DFT (LDA) gives InLiO in P4/mmm (biaxially strained by +0.8% in the (110) plane) a lattice constant a of 2.931 Å, a lattice constant c of 4.458 Å, a density of 5.975 g/cm³, a mean distance to the nearest neighbour of 2.113 Å, a shortest distance from Li to its first shell of neighbours of 2.055 Å and a longest distance from Li to its first shell of neighbours of 2.089 Å.

Experimentally, unstrained CdTe (F-43m) has a Poisson's ratio of 0.4 and a Debye temperature of 160 K (calorimetric, limit T to 0 K). Experimentally, unstrained CdTe (zincblende, F-43m) has a longitudinal speed of sound of 3.4 km/s (300 K) and a transverse speed of sound of 1.7 km/s (300 K). DFT-PBEsol predicts that cinnabar-type CdTe (in the HgTe lattice) has an elastic constant C44 of 19.80 GPa, a Poisson's ratio (Hill average) of 0.286, a longitudinal speed of sound in a polycrystal of 2.953 km/s, a transverse speed of sound in a polycrystal of 1.617 km/s and an elastic Debye temperature of 172.9 K.

PET-OMat-S (machine-learned potential) predicts that NbCoAl$_2$ in P4/mmm (+0.75% [110]/[001] shear strain) has an energy relative to the unstrained cell of 0.258 meV/atom and a shear stress of 0.756 GPa.

As measured, unstrained RbCl (Fm-3m) has an electron mass of 1.03 m_e (polaron mass, cyclotron resonance). DFT-PBE predicts that RbCl in Pm$\bar{3}$m (biaxially strained by +1% in the (110) plane) has a mean electron effective mass of 0.37 electron masses.

DFT-PBE gives FeCoNi in P3m1 a volume of 11.2 Å³ per atom.

SCAN gives cubic Rb$_3$Bi (uniaxially strained by -0.75% along [111]) an energy relative to the unstrained cell of 0.223 meV/atom and a uniaxial stress, positive in tension of -0.200 GPa.

Experiment gives Sn (diamond cubic (alpha-Sn), Fd-3m) a highest zone-centre phonon of 198 cm⁻¹ (film, 300 K, Raman spectroscopy). PBE+D3(BJ) predicts that alpha-Sn in Fd$\bar{3}$m (uniaxially strained by -1.6% along [001]) (remark: without LO-TO splitting) has a highest zone-center phonon frequency of 182 cm⁻¹.

In experiments on AlN (P63mc), the band gap is 6.2 eV (wurtzite, 298 K). DFT-PBE gives AlN a calculated band gap of 4.32 eV.